Q: What does DFT-r2SCAN give for V2Pt3 (space group I4/mmm)?
A: The lattice parameter a is 2.711 angstrom and the c-axis length is 19.40 angstrom.

Q: What does DFT-r2SCAN give for a Se dopant on a P site (next to 4 Al) in Al₃BP₂As₂ (space group #25) (1 in 18)?
A: The lattice parameter a is 3.767 angstrom, the b is 3.771 angstrom, the c-axis length is 10.92 angstrom, the average distance from the impurity site to the 4 nearest atoms is 2.493 angstrom and the change in cell volume per atom is 0.321 %.

Task: estimate the DFT-r2SCAN result for In substituting for Pb (site 1 of 3) in Pb6S2Se3Te (space group P-3m1) (1 in 24).
Answer: lattice parameter a 4.361 angstrom and c-axis length 21.26 angstrom

Task: estimate the DFT-r2SCAN result for CdAl4As4S (space group R3m).
Answer: lattice parameter a 4.029 angstrom and c-axis length 49.65 angstrom

Q: What does DFT-r2SCAN give for CaMg₂N₂ (space group #164)?
A: The lattice parameter a is 3.530 angstrom and the c-axis length is 6.059 angstrom.
Experimentally, CaMg2N2 (P-3m1) has a = 3.54, c = 6.091 Å.

Q: What does DFT-r2SCAN give for Zr₄Al (space group #87)?
A: The lattice parameter a is 7.082 angstrom, the c-axis length is 4.322 angstrom, the density is 6.004 g/cm3, the average nearest-neighbor distance is 3.028 angstrom and the min. internuclear distance is 3.011 angstrom.

Task: estimate the DFT-r2SCAN result for CaPtSiGe₂ (space group #107).
Answer: lattice parameter a 4.378 angstrom, c-axis length 9.913 angstrom, density 7.140 g/cm3, average nearest-neighbor distance 2.583 angstrom and min. internuclear distance 2.326 angstrom

Q: What does DFT-PBEsol give for Nb substituting for V in CaVO2 (space group C2/m) (1 in 8)?
A: The lattice parameter a is 5.406 angstrom, the b is 3.207 angstrom, the c-axis length is 5.435 angstrom, the average distance from the impurity site to the 6 nearest atoms is 2.224 angstrom and the change in cell volume per atom is 0.510 %.

Task: estimate the DFT-r2SCAN result for a B dopant on a P site (site 1 of 2) in hexagonal ZrP (1 in 16).
Answer: lattice parameter a 3.691 angstrom, c-axis length 12.54 angstrom, average distance from the impurity site to the 6 nearest atoms 2.466 angstrom and change in cell volume per atom -1.124 %

Task: estimate the DFT-r2SCAN result for a Cd dopant on an In site in Ba₂Zn₄InGe₃ (space group #115) (1 in 4).
Answer: lattice parameter a 4.526 angstrom, c-axis length 10.92 angstrom, average distance from the impurity site to the 4 nearest atoms 2.744 angstrom and change in cell volume per atom -0.063 %

Task: estimate the DFT-HSE06 result for a Br dopant on an O site (site 3 of 3) in CsNbP₂O₈ (space group #12) (1 in 24).
Answer: lattice parameter a 8.843 angstrom, b 5.335 angstrom, c-axis length 9.291 angstrom, mean dopant–nearest-neighbour distance 2.265 angstrom and change in cell volume per atom 4.644 %

Task: estimate the DFT-r2SCAN result for a Sc dopant on a Pt site (site 2 of 3) in PtS (space group #84) (1 in 16).
Answer: lattice parameter a 6.512 angstrom, c-axis length 6.613 angstrom, average distance from the impurity site to the 4 nearest atoms 2.562 angstrom and change in cell volume per atom 1.891 %